r²SCAN run on AlCuNiNb [F-43m], neutral v_Ni center, supercell size: 32 atoms finished: density of states within about 0.4 eV of the Fermi level = 0.507 states/eV per atom
r²SCAN run on NiCoTiZrGe2 [Pm] finished: density of states within about 0.4 eV of the Fermi level = 0.669 states/eV per atom, energy of mixing from Zr2CoNiGe2 and Ti2CoNiGe2 in the Pmc21 structure = 16.34 meV/atom
r²SCAN run on Al4CuMo [P4/mmm], (101) face, 13.5-Å-thick slab (remark: doubtful: the cells may differ in a second way, such as a distortion that only some of them made, so their differences needn't come from the stated change) finished: surface energy = 0.98 J/m²
vdW-DF-cx run on Nb2O5 [C2/m] (remark: doubtful: it relaxed to a cell whose proportions differ from the given one's by over 8%) finished: volume = 16.9 Å³ per atom [measured: Nb2O5 (C2/c): volume = 11.91 Å³/atom (diffraction)]
r²SCAN run on MoNb2Ti4 [P-1], (001) face, 18.1-Å-thick slab finished: surface energy = 2.27 J/m²
HSE06 run on PtPd5 [C2/m], (010) surface, 12.4 Å film finished: calculated band gap = 0.00 eV
rev-vdW-DF2 run on BaTiP2S8 [P-3], neutral P vacancy, 36-atom cell finished: net spin moment of the cell = 0.999 μB, largest spin moment on one atom = 0.212 μB
SevenNet-0 (machine-learned potential) run on IrYO4 [P21/c] (remark: without LO-TO splitting) finished: top optical phonon = 645 cm⁻¹
HSE06 run on NbRh4Al5 [P4/mmm], (110) surface, 6.3 Å film (remark: doubtful: it includes the strain energy of another functional's geometry) finished: surface energy = 2.12 J/m²
PBEsol run on CuPdHf [P4/mmm] finished: density of states within about 0.4 eV of the Fermi level = 0.458 states/eV per atom, shear modulus (Hill average) = 59.31 GPa, Young's modulus (Hill average) = 159.3 GPa, elastic constant C11 = 199.1 GPa, elastic constant C12 = 162.6 GPa, elastic constant C13 = 124.4 GPa
LDA run on Pt5TiP [P4/mmm] finished: density of states within about 0.4 eV of the Fermi level = 0.646 states/eV per atom
r²SCAN run on ZrHfB4 [P6/mmm], (11-20) face, 6.3-Å-thick slab finished: mean distance to the nearest neighbour = 1.996 Å, distance between the film's outermost nuclei = 4.941 Å, shortest distance between two atoms = 1.737 Å
PET-MAD-S 1.6 (machine-learned potential) run on BeZn3Se2S2 [Cmm2] finished: transverse speed of sound in a polycrystal = 2.919 km/s, elastic Debye temperature = 358.4 K
r²SCAN run on MnKCl3 [I4/mcm], neutral v_Mn center, supercell size: 30 atoms finished: net spin moment of the cell = 2.999 μB, largest spin moment on one atom = 4.429 μB
LC-ωPBE run on Na2KAsI6 [R3], Zn_As center, 1-in-4 replacement finished: calculated gap between filled and empty levels = 4.379 eV, net spin moment of the cell = 1 μB, largest spin moment on one atom = 0.216 μB
HISS run on Sn2Al3RhLa3 [P31m], In_Sn center, 1-in-6 replacement finished: density of states within about 0.4 eV of the Fermi level = 0.286 states/eV per atom
PET-MAD-S 1.6 (machine-learned potential) run on Au4ScMg2Sr [R-3m], neutral v_Mg center, supercell size: 32 atoms, reference: pure elements finished: defect formation energy = 1.57 eV
HISS run on TlRbS5 [Cm], Cl_S center (site 3 of 3), 1-in-20 replacement finished: calculated widest gap near the Fermi level = 1.562 eV, calculated gap between filled and empty levels = 1.562 eV, net spin moment of the cell = 1 μB, largest spin moment on one atom = 0.231 μB
PBEsol run on Hf6C5O [C2/m] finished: bulk modulus = 245 GPa
r²SCAN run on CoRh4 [C2/m] finished: volume = 13.3 Å³ per atom
r²SCAN run on tetragonal TaAgO3, (100) face, 5.5-Å-thick slab finished: surface energy = 0.96 J/m²
r²SCAN run on Sc2ZrGa9 [P4/mmm], neutral Zr-on-Sc antisite, 24-atom cell, from the pure elements finished: defect formation energy = 0.12 eV
PBEsol run on Zn2La3 [I4/mmm], Hf_La center (13-fold site), 1-in-15 replacement finished: substitution energy = 0.70 eV
HSE06 run on NiFe5 [C2/m], (010) face, 10.9-Å-thick slab (remark: not the ground state; doubtful) finished: work function = 3.52 eV
r2SCAN+D3(BJ) run on Al2CaSiO6 [Cc], Zn_Al center (4-fold site), 1-in-8 replacement finished: net spin moment of the cell = 1 μB, largest spin moment on one atom = 0.607 μB
PBEsol run on ZrTiPd14 [P4/mmm], neutral Pd vacancy (site 3 of 5), 32-atom cell finished: density of states within about 0.4 eV of the Fermi level = 0.987 states/eV per atom
HSE06 run on VTi2O6 [Pnnm] finished: net moment = 0.11 μB per atom
LDA run on Ga2CoTi [Cmcm], (001) face, 9.2-Å-thick slab finished: density of states within about 0.2 eV of the Fermi level = 0.496 states/eV per atom
HSE06 run on Cs3MnF7 [P4/mbm] finished: calculated widest gap near the Fermi level = 4.282 eV, calculated gap between filled and empty levels = 4.282 eV, largest spin moment on one atom = 2.662 μB
LDA run on AlTiN2 [I-42d], Ga_Al center, 1-in-8 replacement finished: substitution energy = 2.11 eV
HSEsol run on Al2In3N4As [R3m], (11-20) face, 7.0-Å-thick slab finished: calculated band gap = 0.87 eV
HISS run on In3NiPd [P-3m1] finished: calculated band gap = 0.00 eV